First-principles data

Compound	Symmetry	System	Theory	Remark	Result
AlZrTe3Cl	P-3m1, no. 164	-	r2SCAN+D4	-	atomic volume 32 Å3/atom
Mg2InO2(BO3) ludwigite	-	ion: Mn2+	a hybrid's calculation of manganese's light (HSE06 ΔSCF on r2SCAN+U's structure, scaled to measurement)	-	Mn²⁺ emission energy 1.6 eV
Y2Pd	I4/mcm	-	r2SCAN	-	bulk modulus B 67 GPa
Cs6Pb5InBr18	P-1, no. 2	(1-10) surface plane	r2SCAN+rVV10	perhaps lowered by a distortion	surface energy σ 0.3 J/m²